Computed values

- W2Na2O7 (Cmc21): DFT-r2SCAN volume per atom 12.6 Å³/atom; vs experimental value: W2Na2O7 (Cmce): volume = 14.36 Å³/atom (diffraction)
- Ga2RbGe (I4/mmm): r2SCAN+rVV10 crystallographic density Dx 3.81 g cm⁻³, decomposition energy ΔEd (compound minus competing phases) 128 meV per atom, cohesive energy per atom 2.82 eV atom⁻¹
- (021) AlZn3CuPt9Ni2 surface (Pmmm): DFT-r2SCAN surface energy per unit area 1.85 J/m2
- Nb4Hf5C6 (C2/m): DFT-r2SCAN formation energy from the elements -0.82 eV atom⁻¹
- Zr5Y3CsN9 (P3m1), face: (0 1 6): a learned potential, on slabs that it relaxed and DFT didn't relative area of the predominant {hkl} family on the equilibrium crystal shape (ECS), from MLIP-optimized slabs without DFT reoptimization 68 %, elongation of the Wulff construction from slabs optimized with a machine learning interatomic potential but not with DFT 1, ECS sphericity from MLFF-relaxed slabs without DFT relaxation 0.58, relative area of the {016} form in the equilibrium morphology (slabs optimised with a machine-learning force field, not by DFT) 32 %
- In5Cd2LiAs4Te4 (P-421m): DFT-r2SCAN G 18 GPa, Young's modulus E 48 GPa
- YCu2ScTeSe3 (P3m1), interstitial H: r2SCAN, against HSE06's band edges position of the defect's donor level below E_CBM 1.19 eV, acceptor energy level EA measured from the top of the valence band 0.05 eV, distance of the deepest charge transition level from the closer band edge 0.05 eV, formation energy of H_i⁺ at the VBM 1.52 eV
- GaAc2N3 (Cmc21): r2SCAN+rVV10 formation energy from the elements -1.12 eV atom⁻¹
- (411) Pu2C3-type La2C3 surface: DFT-r2SCAN surface energy per unit area 0.92 J/m2
- FeSnB2O6 (R-3): DFT-HSE06 calculated band gap Eg 2.93 eV
- (0001) ZrBaTeO6 surface (P312): DFT-r2SCAN (remark: may be polar) surface energy per unit area 1.81 J/m2
- Ti3CuAu2 (P21/m), neutral Cu vacancy, Cu-rich: DFT-r2SCAN ΔEf 1.60 eV
- ZnPtSr2 (P63/mmc): r2SCAN+rVV10 bulk modulus B 28 GPa
- Ge2Si17 (R3): DFT-HSE06 calculated min. direct gap 1.41 eV, calculated SOC-corrected band gap 1.09 eV, crystallographic density Dx 2.67 g cm⁻³, decomposition energy ΔEd (compound minus competing phases) 5 meV per atom
- Pd3Zr2Hf (P4mm): DFT-r2SCAN crystallographic density Dx 10.19 g cm⁻³, decomposition energy ΔEd (compound minus competing phases) 40 meV per atom, cohesive energy per atom 5.65 eV atom⁻¹, N(EF) 0.67 per eV per atom
- (10-2) Sb3SeS3 surface (P-1): r2SCAN+D4 (remark: perhaps lowered by a distortion) surface energy per unit area 0.19 J/m2
- Pa2Ba2O7 (Fd-3m): DFT-HSE06 calculated min. direct gap 2.75 eV
- Sn3MnO8 (P2/c): r2SCAN+rVV10 formation energy from the elements -1.95 eV atom⁻¹
- (0001) Zr3AsN3 surface (P-31m): DFT-r2SCAN work function 5.52 eV
- TlSbO3 (R-3): vdW-DF3-opt2 crystallographic density Dx 6.96 g cm⁻³, decomposition energy ΔEd (compound minus competing phases) -84 meV per atom
- Ti6Al6Mg11O32 (C2/m): DFT-HSE06 formation energy from the elements -3.04 eV atom⁻¹
- MoSi2-type FeAl2 (I4/mmm): DFT-r2SCAN crystallographic density Dx 4.81 g cm⁻³, decomposition energy ΔEd (compound minus competing phases) -21 meV per atom, cohesive energy per atom 4.21 eV atom⁻¹, N(EF) 0.01 per eV per atom
- YZr2Mo4Ge2Si2 (Immm): DFT-r2SCAN volume per atom 17.6 Å³/atom
- (211) cubic NbBaO3 surface: r2SCAN+rVV10 work function 2.62 eV